Simulation summary

orthorhombic Ga4Sb2O9 in Pbam, start: r²SCAN by GW (G0W0 from r2SCAN) => calculated band gap 4.82 eV
monoclinic ScVO4 in P2/c by hybrid DFT (HSE06) => calculated band gap 3.38 eV; vs lab value: ScVO4 (I41/amd): optical gap = 3.49 eV (77 K, lowest band of the luminescence excitation spectrum)
trigonal NiBTe3 in P-3m1 by r2SCAN+rVV10 => calculated band gap 0.00 eV
Cu4MnFe3In8O20 in Pmm2 by r2SCAN+U => calculated band gap 1.16 eV